Crystal  Space group  Case  observed  Method  Remark  Result
rhombohedral ordered Cd$_{0.5}$Hg$_{0.5}$S  R$\bar{3}$m  -  -  M05  -  calculated maximum gap around the Fermi energy 2.607 eV; calculated energy separation between the highest filled and lowest empty states 2.607 eV
orthorhombic YTiNO$_2$  I2$_1$2$_1$2$_1$  neutral native O interstitial, 40-atom host supercell  -  evGW@r²SCAN  -  calculated maximum gap around the Fermi energy 2.435 eV; calculated energy separation between the highest filled and lowest empty states 2.435 eV
tetragonal ordered Mg$_{0.25}$Cd$_{0.25}$Hg$_{0.5}$Se  I$\bar{4}$2m  -  -  HSE06  -  calculated maximum gap around the Fermi energy 1.141 eV; calculated energy separation between the highest filled and lowest empty states 1.141 eV
half-Heusler NbIrGe  -  neutral interstitial Li atom, 24-atom host supercell  -  HSE06  -  calculated maximum gap around the Fermi energy 1.251 eV; calculated energy separation between the highest filled and lowest empty states 0.000 eV
monoclinic Ag$_2$HgSnSe$_2$Te$_2$  C2  Pb at the Ag position, 1 in every 8 substituted  -  HSE06  -  calculated maximum gap around the Fermi energy 0.433 eV; calculated energy separation between the highest filled and lowest empty states 0.000 eV
monoclinic ordered Ga$_{0.5}$Al$_{1.5}$BP$_3$  C2  As at the P position (next to 2 Al and 2 B), 1 in every 18 substituted  -  TPSSh  -  calculated maximum gap around the Fermi energy 1.475 eV; calculated energy separation between the highest filled and lowest empty states 1.475 eV
monoclinic MgScSnN$_3$  Cc  -  -  DD-RSH-CAM  -  calculated maximum gap around the Fermi energy 3.863 eV; calculated energy separation between the highest filled and lowest empty states 3.863 eV
tetragonal Ga$_5$Al$_2$PAs$_6$  I$\bar{4}$m2  neutral Ga vacancy (site 1 of 3), 28-atom host supercell  -  HSE06  -  calculated maximum gap around the Fermi energy 1.206 eV; calculated energy separation between the highest filled and lowest empty states 0.000 eV
orthorhombic Sr$_2$SnO$_4$  Cmce  -  optical gap = 4.6 eV (roughly, at an unstated temperature, by optical absorption)  r²SCAN  -  calculated maximum gap around the Fermi energy 3.670 eV; calculated energy separation between the highest filled and lowest empty states 3.670 eV
tetragonal ordered AlP$_{0.8}$Sb$_{0.2}$  I$\bar{4}$  neutral native P interstitial, 40-atom host supercell  -  DD-r²SCANH  -  calculated maximum gap around the Fermi energy 1.148 eV; calculated energy separation between the highest filled and lowest empty states 1.148 eV; total spin magnetic moment of the cell 1 Bohr magnetons; largest single-site spin moment (m$_{max}$) 0.285 Bohr magnetons
rock-salt MgSe  Fm-3m  Nb substituting for Mg, 1 in 16  undoped MgSe (zincblende, F-43m): band gap = 4.0 eV  r²SCAN  -  calculated maximum gap around the Fermi energy 1.442 eV; calculated energy separation between the highest filled and lowest empty states 0.846 eV
cesium silver indium chloride  #139  Se dopant on a Cl site, 1 in 18  -  HSE06  -  calculated maximum gap around the Fermi energy 1.238 eV; calculated energy separation between the highest filled and lowest empty states 0.000 eV; total spin magnetic moment of the cell 1 Bohr magnetons; largest single-site spin moment (m$_{max}$) 0.685 Bohr magnetons
cotunnite HfO$_2$  Pnma  -  HfO2 (phase not stated): band gap = 5.68 eV (approximate value)  PBEsol+SOC  -  calculated maximum gap around the Fermi energy 3.167 eV; calculated energy separation between the highest filled and lowest empty states 3.167 eV
monoclinic ordered KTa$_{0.5}$Nb$_{0.5}$O$_3$  Cm  -  KTa0.5Nb0.5O3 (alloy): band gap = 3.6 eV  optPBE-vdW  -  calculated maximum gap around the Fermi energy 2.240 eV; calculated energy separation between the highest filled and lowest empty states 2.240 eV
tetragonal ordered Cd$_{0.5}$Zn$_{0.5}$Si$_{0.5}$Ge$_{0.5}$As$_2$  I$\bar{4}$  Bi at the Ge position, 1 in every 5 substituted  -  HSE06  -  calculated maximum gap around the Fermi energy 0.812 eV; calculated energy separation between the highest filled and lowest empty states 0.000 eV
orthorhombic RbAlS$_2$  Ama2  P at the S position (5-fold site), 1 in every 16 substituted  -  LDA  -  calculated maximum gap around the Fermi energy 2.063 eV; calculated energy separation between the highest filled and lowest empty states 0.492 eV
FeTi2O5  Cmcm  N substituting for O (next to 1 Fe and 3 Ti), 1 in 30  -  HISS  doubtful  calculated maximum gap around the Fermi energy 1.530 eV
rhombohedral Ga$_7$P$_6$Sb  R3m  neutral Ga vacancy (site 6 of 7), 42-atom host supercell  -  HSE06  -  calculated maximum gap around the Fermi energy 0.631 eV; calculated energy separation between the highest filled and lowest empty states 0.000 eV
trigonal ordered Mg$_{0.25}$Zn$_{0.75}$S$_{0.75}$Te$_{0.25}$  P3m1  neutral Te vacancy (next to 4 Zn), 48-atom host supercell  -  SCAN0  -  calculated maximum gap around the Fermi energy 1.978 eV; calculated energy separation between the highest filled and lowest empty states 1.978 eV
tetragonal Ga$_2$S$_2$Se  I4$_1$md  Al at the Ga position, 1 in every 12 substituted  -  PBEsol  -  calculated maximum gap around the Fermi energy 2.345 eV; calculated energy separation between the highest filled and lowest empty states 2.345 eV
Pb6SSe2Te3  P3m1  P substituting for Se (site 2 of 2), 1 in 8  -  r²SCAN+rVV10  -  calculated maximum gap around the Fermi energy 0.590 eV; calculated energy separation between the highest filled and lowest empty states 0.000 eV
monoclinic Al$_2$O$_3$  Pm  -  Al2O3 (α (sapphire), R-3c): band gap = 8.8 eV  DD-r²SCANH  -  calculated maximum gap around the Fermi energy 8.638 eV; calculated energy separation between the highest filled and lowest empty states 8.638 eV
rhombohedral ordered Cd$_{0.875}$Hg$_{0.125}$S$_{0.875}$Se$_{0.125}$  R3m  neutral S vacancy (site 1 of 7), 48-atom host supercell  -  LC-ωPBE  -  calculated maximum gap around the Fermi energy 5.691 eV; calculated energy separation between the highest filled and lowest empty states 5.691 eV
monoclinic Tl$_2$ZnI$_4$  P2$_1$  -  -  HSE06  -  calculated maximum gap around the Fermi energy 3.707 eV; calculated energy separation between the highest filled and lowest empty states 3.707 eV
wurtz-stannite Ag$_2$CdSiS$_4$  -  Ga at the Cd position, 1 in every 4 substituted  undoped Ag2CdSiS4 (Pmn21): band gap = 2.56 eV (powder, diffuse reflectance)  PBEsol  doubtful: the moment doesn't fit the electron count, so bands are partly filled on this k-mesh  calculated maximum gap around the Fermi energy 0.614 eV; calculated energy separation between the highest filled and lowest empty states 0.000 eV
tetragonal RbCuO  I4/mmm  -  -  DD-PBE0  -  calculated maximum gap around the Fermi energy 3.754 eV; calculated energy separation between the highest filled and lowest empty states 3.754 eV
Ba2LaRuO6  P-1  -  -  r²SCAN+rVV10  not the ground state  calculated maximum gap around the Fermi energy 0.971 eV; calculated energy separation between the highest filled and lowest empty states 0.971 eV
rhombohedral Mg$_2$AlBiO$_6$  R3  In at the Al position, 1 in every 4 substituted  -  r²SCAN  -  calculated maximum gap around the Fermi energy 2.990 eV; calculated energy separation between the highest filled and lowest empty states 1.966 eV
triclinic Ag$_2$AlAsS$_4$  P1  -  -  HSE06  -  calculated maximum gap around the Fermi energy 1.905 eV; calculated energy separation between the highest filled and lowest empty states 1.905 eV
monoclinic Al$_2$Si$_2$O$_7$  P2$_1$/c  neutral O vacancy (site 3 of 4), 44-atom host supercell  -  HSE06  -  calculated maximum gap around the Fermi energy 6.270 eV; calculated energy separation between the highest filled and lowest empty states 6.270 eV
rhombohedral Cs$_3$MoO$_3$F$_3$  R3  P at the O position, 1 in every 9 substituted  -  r²SCAN+D3(BJ)  -  calculated maximum gap around the Fermi energy 0.960 eV; calculated energy separation between the highest filled and lowest empty states 0.960 eV
RbK2TeH  P4/mmm  Se substituting for Te, 1 in 8  -  HSE06  -  calculated maximum gap around the Fermi energy 3.474 eV; calculated energy separation between the highest filled and lowest empty states 3.474 eV